PdSe (space group P63/mmc) / vdW-DF2 / atomic volume 21.4 Å³/atom; vs measured: PdSe (P42/mbc): volume 19.50 Å³/atom (153 K, diffraction)
In2BiP (space group P-4m2) / SCAN+rVV10 / atomic volume 30.8 Å³/atom
NbZr3Se6Te2 (space group P3m1) / rev-vdW-DF2 / atomic volume 25.5 Å³/atom
wolframite TaInO4, (010) biaxial strain, ε = -2% / CHGNet 0.3.0+D3(BJ) (machine-learned potential) / atomic volume 12.1 Å³/atom; vs measured: unstrained TaInO4 (P2/c): volume 11.98 Å³/atom (diffraction)
MnTiTe8 (space group P422) / MACE-MPA-0 (machine-learned potential) (remark: doubtful: it relaxed to a cell whose proportions differ from the given one's by over 8%) / atomic volume 29.6 Å³/atom
ReV (space group Imma) / HSE06 / atomic volume 13.7 Å³/atom
Cu5PdP (space group P4/mmm) / r2SCAN / atomic volume 12.9 Å³/atom
PtCo8Nb3 (space group P3m1), pressurized to 3 GPa / PET-OMat-S (machine-learned potential) / atomic volume 12.4 Å³/atom
CuC2N3 (space group Pnma) / PET-OMat-S (machine-learned potential) (remark: doubtful: it relaxed to a cell whose proportions differ from the given one's by over 8%) / atomic volume 18.7 Å³/atom
SrMnAs (space group P4/nmm), at 4.5 GPa / PBEsol / atomic volume 20.1 Å³/atom
SnZnCa2 (space group Fm-3m) / mBEEF / atomic volume 27.4 Å³/atom
Al3Rh5 (space group Cmmm) / HSE06 / atomic volume 13.4 Å³/atom